half-Heusler IrTaGe (temperature: 300) was studied in r²SCAN, where its lattice thermal conductivity in its best direction at 300 K by the Boltzmann equation in r2SCAN equals 34.78 W/(m K), its mean lattice thermal conductivity with one isotope of each element at 300 K by the Boltzmann equation in r2SCAN equals 36.25 W/(m K), its share of the heat-carrying phonons' scattering that is by four-phonon collisions at 300 K by the Boltzmann equation in r2SCAN equals 4.3 %, its free path beyond which half of the heat is carried at 300 K by the Boltzmann equation in r2SCAN equals 81.6 nm, its lattice thermal conductivity along a at 300 K by the Boltzmann equation in r2SCAN equals 34.78 W/(m K) and its lattice thermal conductivity along b at 300 K by the Boltzmann equation in r2SCAN equals 34.78 W/(m K). Within r²SCAN, trigonal TaSnInO₆ in P321 (temperature: 300) is found to have a lattice thermal conductivity in its best direction at 300 K by the Boltzmann equation in r2SCAN of 7.87 W/(m K), a mean lattice thermal conductivity with one isotope of each element at 300 K by the Boltzmann equation in r2SCAN of 7.82 W/(m K), a share of the heat-carrying phonons' scattering that is by four-phonon collisions at 300 K by the Boltzmann equation in r2SCAN of 3.2 %, a free path beyond which half of the heat is carried at 300 K by the Boltzmann equation in r2SCAN of 96.3 nm, a lattice thermal conductivity along a at 300 K by the Boltzmann equation in r2SCAN of 7.87 W/(m K) and a lattice thermal conductivity along b at 300 K by the Boltzmann equation in r2SCAN of 7.87 W/(m K). rhombohedral MoTe₂ in R3̄m (temperature: 300) was studied in r²SCAN+rVV10, where its lattice thermal conductivity in its best direction at 300 K by the Boltzmann equation in r2SCAN equals 26.06 W/(m K), its mean lattice thermal conductivity with one isotope of each element at 300 K by the Boltzmann equation in r2SCAN equals 18.94 W/(m K), its share of the heat-carrying phonons' scattering that is by four-phonon collisions at 300 K by the Boltzmann equation in r2SCAN equals 3.6 %, its free path beyond which half of the heat is carried at 300 K by the Boltzmann equation in r2SCAN equals 90.2 nm, its lattice thermal conductivity along a at 300 K by the Boltzmann equation in r2SCAN equals 26.06 W/(m K) and its lattice thermal conductivity along b at 300 K by the Boltzmann equation in r2SCAN equals 26.06 W/(m K). Experiment gives MoTe2 (P63/mmc) a thermal conductivity of 19 W/(m K) (single crystal, in the basal plane, 300 K, beam-offset TDTR). CaFe2O4-type La₂BaO₄ (temperature: 300) was studied in r²SCAN, where its lattice thermal conductivity in its best direction at 300 K by the Boltzmann equation in r2SCAN equals 2.90 W/(m K), its mean lattice thermal conductivity with one isotope of each element at 300 K by the Boltzmann equation in r2SCAN equals 1.93 W/(m K), its share of the heat-carrying phonons' scattering that is by four-phonon collisions at 300 K by the Boltzmann equation in r2SCAN equals 15.0 %, its free path beyond which half of the heat is carried at 300 K by the Boltzmann equation in r2SCAN equals 12.1 nm, its lattice thermal conductivity along a at 300 K by the Boltzmann equation in r2SCAN equals 1.55 W/(m K) and its lattice thermal conductivity along b at 300 K by the Boltzmann equation in r2SCAN equals 2.90 W/(m K). Ba5SrTe2O12 in I41/a (temperature: 300) was studied in r²SCAN+rVV10, where its lattice thermal conductivity in its best direction at 300 K by the Boltzmann equation in r2SCAN equals 0.76 W/(m K), its mean lattice thermal conductivity with one isotope of each element at 300 K by the Boltzmann equation in r2SCAN equals 0.71 W/(m K), its share of the heat-carrying phonons' scattering that is by four-phonon collisions at 300 K by the Boltzmann equation in r2SCAN equals 15.6 %, its free path beyond which half of the heat is carried at 300 K by the Boltzmann equation in r2SCAN equals 9.6 nm, its lattice thermal conductivity along a at 300 K by the Boltzmann equation in r2SCAN equals 0.76 W/(m K) and its lattice thermal conductivity along b at 300 K by the Boltzmann equation in r2SCAN equals 0.76 W/(m K). orthorhombic ZnSiN₂ (temperature: 300, grain: 20) was studied in r²SCAN, where its lattice thermal conductivity in its best direction at 300 K by the Boltzmann equation in r2SCAN equals 62.85 W/(m K), its mean lattice thermal conductivity with one isotope of each element at 300 K by the Boltzmann equation in r2SCAN equals 59.21 W/(m K), its share of the heat-carrying phonons' scattering that is by four-phonon collisions at 300 K by the Boltzmann equation in r2SCAN equals 3.8 %, its free path beyond which half of the heat is carried at 300 K by the Boltzmann equation in r2SCAN equals 755.2 nm, its lattice thermal conductivity along a at 300 K by the Boltzmann equation in r2SCAN equals 52.38 W/(m K) and its lattice thermal conductivity along b at 300 K by the Boltzmann equation in r2SCAN equals 56.57 W/(m K). Sc2SeS2 in R-3m (temperature: 300) was studied in r²SCAN+rVV10, where its lattice thermal conductivity in its best direction at 300 K by the Boltzmann equation in r2SCAN equals 11.88 W/(m K), its mean lattice thermal conductivity with one isotope of each element at 300 K by the Boltzmann equation in r2SCAN equals 8.64 W/(m K), its share of the heat-carrying phonons' scattering that is by four-phonon collisions at 300 K by the Boltzmann equation in r2SCAN equals 9.4 %, its free path beyond which half of the heat is carried at 300 K by the Boltzmann equation in r2SCAN equals 31.3 nm, its lattice thermal conductivity along a at 300 K by the Boltzmann equation in r2SCAN equals 11.88 W/(m K) and its lattice thermal conductivity along b at 300 K by the Boltzmann equation in r2SCAN equals 11.88 W/(m K). Within r²SCAN+rVV10, monoclinic Ag₇CuMg₈Sb₈ in C2 (temperature: 300) is found to have a lattice thermal conductivity in its best direction at 300 K by the Boltzmann equation in r2SCAN of 0.64 W/(m K), a mean lattice thermal conductivity with one isotope of each element at 300 K by the Boltzmann equation in r2SCAN of 0.59 W/(m K), a share of the heat-carrying phonons' scattering that is by four-phonon collisions at 300 K by the Boltzmann equation in r2SCAN of 21.7 %, a free path beyond which half of the heat is carried at 300 K by the Boltzmann equation in r2SCAN of 14.8 nm, a lattice thermal conductivity along a at 300 K by the Boltzmann equation in r2SCAN of 0.57 W/(m K) and a lattice thermal conductivity along b at 300 K by the Boltzmann equation in r2SCAN of 0.64 W/(m K). Within r²SCAN, trigonal ordered Mg₀.₅Zn₀.₅O in P3m1 (temperature: 300) is found to have a lattice thermal conductivity in its best direction at 300 K by the Boltzmann equation in r2SCAN of 49.94 W/(m K), a mean lattice thermal conductivity with one isotope of each element at 300 K by the Boltzmann equation in r2SCAN of 48.93 W/(m K), a share of the heat-carrying phonons' scattering that is by four-phonon collisions at 300 K by the Boltzmann equation in r2SCAN of 6.7 %, a free path beyond which half of the heat is carried at 300 K by the Boltzmann equation in r2SCAN of 75.7 nm, a lattice thermal conductivity along a at 300 K by the Boltzmann equation in r2SCAN of 49.94 W/(m K) and a lattice thermal conductivity along b at 300 K by the Boltzmann equation in r2SCAN of 49.94 W/(m K). Within r²SCAN, cubic MoLiO₂ in F4̄3m is found to have a lattice thermal conductivity in its best direction at 300 K by the Boltzmann equation in r2SCAN of 12.35 W/(m K). Within r²SCAN, CeHf7O16 in C2 (temperature: 300) is found to have a lattice thermal conductivity in its best direction at 300 K by the Boltzmann equation in r2SCAN of 7.26 W/(m K), a mean lattice thermal conductivity with one isotope of each element at 300 K by the Boltzmann equation in r2SCAN of 6.16 W/(m K), a share of the heat-carrying phonons' scattering that is by four-phonon collisions at 300 K by the Boltzmann equation in r2SCAN of 3.6 %, a free path beyond which half of the heat is carried at 300 K by the Boltzmann equation in r2SCAN of 34.9 nm, a lattice thermal conductivity along a at 300 K by the Boltzmann equation in r2SCAN of 7.25 W/(m K) and a lattice thermal conductivity along b at 300 K by the Boltzmann equation in r2SCAN of 4.34 W/(m K). Within r²SCAN, trigonal Al₄Co₂O₉ in P3̄ is found to have a lattice thermal conductivity in its best direction at 300 K by the Boltzmann equation in r2SCAN of 32.53 W/(m K). BeNb2SiO8 in I-4m2 (temperature: 300) was studied in r²SCAN, where its lattice thermal conductivity in its best direction at 300 K by the Boltzmann equation in r2SCAN equals 10.96 W/(m K), its mean lattice thermal conductivity with one isotope of each element at 300 K by the Boltzmann equation in r2SCAN equals 10.15 W/(m K), its share of the heat-carrying phonons' scattering that is by four-phonon collisions at 300 K by the Boltzmann equation in r2SCAN equals 5.4 %, its free path beyond which half of the heat is carried at 300 K by the Boltzmann equation in r2SCAN equals 31.4 nm, its lattice thermal conductivity along a at 300 K by the Boltzmann equation in r2SCAN equals 10.96 W/(m K) and its lattice thermal conductivity along b at 300 K by the Boltzmann equation in r2SCAN equals 10.96 W/(m K). CuAuWTe4 in Ama2 was studied in r²SCAN+rVV10, where its lattice thermal conductivity in its best direction at 300 K by the Boltzmann equation in r2SCAN equals 2.55 W/(m K). Within r²SCAN+rVV10, trigonal Al₂CS in P3̄m1 (temperature: 300) is found to have a lattice thermal conductivity in its best direction at 300 K by the Boltzmann equation in r2SCAN of 109.34 W/(m K), a mean lattice thermal conductivity with one isotope of each element at 300 K by the Boltzmann equation in r2SCAN of 75.23 W/(m K), a share of the heat-carrying phonons' scattering that is by four-phonon collisions at 300 K by the Boltzmann equation in r2SCAN of 3.1 %, a free path beyond which half of the heat is carried at 300 K by the Boltzmann equation in r2SCAN of 363.6 nm, a lattice thermal conductivity along a at 300 K by the Boltzmann equation in r2SCAN of 109.34 W/(m K) and a lattice thermal conductivity along b at 300 K by the Boltzmann equation in r2SCAN of 109.34 W/(m K). Within r²SCAN+rVV10, trigonal PrCa₂As₂Br in P3̄m1 (temperature: 300) is found to have a lattice thermal conductivity in its best direction at 300 K by the Boltzmann equation in r2SCAN of 2.75 W/(m K), a mean lattice thermal conductivity with one isotope of each element at 300 K by the Boltzmann equation in r2SCAN of 2.26 W/(m K), a share of the heat-carrying phonons' scattering that is by four-phonon collisions at 300 K by the Boltzmann equation in r2SCAN of 16.9 %, a free path beyond which half of the heat is carried at 300 K by the Boltzmann equation in r2SCAN of 13.9 nm, a lattice thermal conductivity along a at 300 K by the Boltzmann equation in r2SCAN of 2.75 W/(m K) and a lattice thermal conductivity along b at 300 K by the Boltzmann equation in r2SCAN of 2.75 W/(m K). Within r²SCAN+D4, rhombohedral Ge₂SiAs in R3̄ is found to have a lattice thermal conductivity in its best direction at 300 K by the Boltzmann equation in r2SCAN of 17.65 W/(m K). Within r²SCAN, ZrSiO4 in I41/amd (temperature: 300, grain: 20) is found to have a lattice thermal conductivity in its best direction at 300 K by the Boltzmann equation in r2SCAN of 24.15 W/(m K), a mean lattice thermal conductivity with one isotope of each element at 300 K by the Boltzmann equation in r2SCAN of 21.90 W/(m K), a share of the heat-carrying phonons' scattering that is by four-phonon collisions at 300 K by the Boltzmann equation in r2SCAN of 3.8 %, a free path beyond which half of the heat is carried at 300 K by the Boltzmann equation in r2SCAN of 54.3 nm, a lattice thermal conductivity along a at 300 K by the Boltzmann equation in r2SCAN of 20.16 W/(m K) and a lattice thermal conductivity along b at 300 K by the Boltzmann equation in r2SCAN of 20.16 W/(m K). Experimentally, it has a thermal conductivity of 0.0401 W/(cm K) (zircon, single crystal, in the basal plane, 318.7 K, natural crystal with some impurity). orthorhombic ordered Sn₀.₈₇₅Ge₀.₁₂₅O₂ in Immm was studied in r²SCAN, where its lattice thermal conductivity in its best direction at 300 K by the Boltzmann equation in r2SCAN equals 28.99 W/(m K). Within r²SCAN, hexagonal NbLiO₂ in P6₃/mmc (temperature: 300, grain: 20) is found to have a lattice thermal conductivity in its best direction at 300 K by the Boltzmann equation in r2SCAN of 27.50 W/(m K), a mean lattice thermal conductivity with one isotope of each element at 300 K by the Boltzmann equation in r2SCAN of 20.42 W/(m K), a share of the heat-carrying phonons' scattering that is by four-phonon collisions at 300 K by the Boltzmann equation in r2SCAN of 16.4 %, a free path beyond which half of the heat is carried at 300 K by the Boltzmann equation in r2SCAN of 21.6 nm, a lattice thermal conductivity along a at 300 K by the Boltzmann equation in r2SCAN of 27.50 W/(m K) and a lattice thermal conductivity along b at 300 K by the Boltzmann equation in r2SCAN of 27.50 W/(m K). Within r²SCAN, rhombohedral AlBe₂AgO₄ in R3̄m (temperature: 300) is found to have a lattice thermal conductivity in its best direction at 300 K by the Boltzmann equation in r2SCAN of 85.32 W/(m K), a mean lattice thermal conductivity with one isotope of each element at 300 K by the Boltzmann equation in r2SCAN of 67.26 W/(m K), a share of the heat-carrying phonons' scattering that is by four-phonon collisions at 300 K by the Boltzmann equation in r2SCAN of 7.0 %, a free path beyond which half of the heat is carried at 300 K by the Boltzmann equation in r2SCAN of 41.1 nm, a lattice thermal conductivity along a at 300 K by the Boltzmann equation in r2SCAN of 85.32 W/(m K) and a lattice thermal conductivity along b at 300 K by the Boltzmann equation in r2SCAN of 85.32 W/(m K). rhombohedral VTiO₃ in R3c (temperature: 300) was studied in r²SCAN (remark: without scattering by spins), where its lattice thermal conductivity in its best direction at 300 K by the Boltzmann equation in r2SCAN equals 19.05 W/(m K), its mean lattice thermal conductivity with one isotope of each element at 300 K by the Boltzmann equation in r2SCAN equals 16.34 W/(m K), its lattice thermal conductivity along a at 300 K by the Boltzmann equation in r2SCAN equals 14.86 W/(m K), its lattice thermal conductivity along b at 300 K by the Boltzmann equation in r2SCAN equals 14.86 W/(m K) and its lattice thermal conductivity along c at 300 K by the Boltzmann equation in r2SCAN equals 19.05 W/(m K). KAsS2 in Cc was studied in r²SCAN+rVV10, where its lattice thermal conductivity in its best direction at 300 K by the Boltzmann equation in r2SCAN equals 1.18 W/(m K). Within r²SCAN, Ag2Be6GaAlO10 in P-3m1 is found to have a lattice thermal conductivity in its best direction at 300 K by the Boltzmann equation in r2SCAN of 70.34 W/(m K).